First-principles data

crystal  symmetry  system  observed  method  result
Na3Ca2WO6  C2/m  -  -  r2SCAN+U  theoretical direct band gap 1.90 eV; theoretical band gap with SOC 1.83 eV
NdAl2Ge2  P-3m1, #164  -  -  r2SCAN meta-GGA  free-carrier plasma energy without interband screening 4.57 eV; minimum Drude plasma frequency over polarization directions 1.97 eV; first (lowest) plasmon energy 14.91 eV; interband absorption edge 0.45 eV; solar absorptance of an opaque sample 49 %; daylight transmission at 10 nm thickness 27 %
VRhB3  Cmcm, #63  -  -  r2SCAN meta-GGA  electronic density of states at the Fermi level N(EF) 0.30 per eV per atom
Ca3CoGa3Ge2  P-62m  -  -  r2SCAN meta-GGA  average atomic basin volume of calcium from Bader analysis 13.5 Å³; average atomic basin volume of cobalt from Bader analysis 19.0 Å³; average atomic basin volume of gallium from Bader analysis 20.8 Å³; average atomic basin volume of germanium from Bader analysis 28.5 Å³
Zr2TiNi2Pd2As4  Pm  -  -  r2SCAN meta-GGA  average atomic basin volume of zirconium from Bader analysis 13.6 Å³; average atomic basin volume of titanium from Bader analysis 10.8 Å³; average atomic basin volume of nickel from Bader analysis 13.1 Å³; average atomic basin volume of palladium from Bader analysis 18.1 Å³; average atomic basin volume of arsenic from Bader analysis 20.7 Å³
CrFe2Rh  I-4m2, #119  -  -  r2SCAN meta-GGA  chromium site moment -2.95 μ_B; rhodium site moment 0.49 μ_B
Sr2Ge (distrontium germanide)  P63/mmc, #194  -  Sr2Ge (Pnma): volume 33.67 Å³/atom (diffraction)  r2SCAN meta-GGA  atomic volume 32.1 Å³/atom
La3P2Se  P-3m1, #164  -  -  r2SCAN+rVV10  product of resistivity and electron mean free path along the least favourable axis 52.3 ×10⁻¹⁶ Ω m²
La3Rh3Ga8  Immm  -  -  r2SCAN meta-GGA  imaginary dielectric function ε2 (interband only) at 0.5 eV 49; imaginary dielectric function ε2 (interband only) at 0.75 eV 41; imaginary dielectric function ε2 (interband only) at 1 eV 30; imaginary dielectric function ε2 (interband only) at 1.25 eV 28; imaginary dielectric function ε2 (interband only) at 1.5 eV 28; imaginary dielectric function ε2 (interband only) at 2 eV 26
La2YIn  P4/mmm, #123  -  -  r2SCAN meta-GGA  La 5d PDOS per atom integrated over occupied states 2.4; mean energy of the filled lanthanum 5d states measured from the Fermi level -1.09 eV; La 4f PDOS per atom integrated over occupied states 0.1; mean energy of the filled lanthanum 4f states measured from the Fermi level -0.68 eV; Y 4d PDOS per atom integrated over occupied states 1.8; mean energy of the filled yttrium 4d states measured from the Fermi level -0.97 eV
NaSr2Cd2Sb3  Pnma, #62  121Sb Mössbauer spectroscopy  -  r2SCAN+rVV10  site-averaged isomer shift δIS (rel. to InSb) 0.86 mm/s
Hf2FeAs2  P63/mmc  -  -  r2SCAN meta-GGA  As 4p PDOS per atom integrated over occupied states 3.8; mean energy of the filled arsenic 4p states measured from the Fermi level -4.48 eV
Mg6Ag2Zn  P-3m1, #164  -  -  r2SCAN meta-GGA  imaginary dielectric function ε2 (interband only) at 0.5 eV 63; imaginary dielectric function ε2 (interband only) at 0.75 eV 35; imaginary dielectric function ε2 (interband only) at 1 eV 40; imaginary dielectric function ε2 (interband only) at 1.25 eV 55; imaginary dielectric function ε2 (interband only) at 1.5 eV 47; imaginary dielectric function ε2 (interband only) at 2 eV 19
Cu2MgSnSe4 (copper magnesium tin selenide)  P-42m, #111  119Sn Mössbauer spectroscopy  -  r2SCAN meta-GGA  Sn isomer shift δ (vs. CaSnO3 or SnO2) 1.92 mm/s; Sn quadrupole splitting -0.02 mm/s; electric field gradient Vzz at Sn 0.26 ×10²¹ V/m²; (Vxx − Vyy)/Vzz at the Sn site 0.00
TlPu2F7  Cmmm  -  -  r2SCAN shifted to the HSE06 gap  refractive index extrapolated to infinite wavelength 1.59; ε∞ 2.52; real part of the complex refractive index at 589 nm 1.61; Δn (long-wavelength limit) 0.018; Δn at 589 nm 0.023; Abbe number 40
Ag2BeGeS4  I-4, #82  -  -  r2SCAN meta-GGA  energy separation ΔE to the next valence band 0.25 eV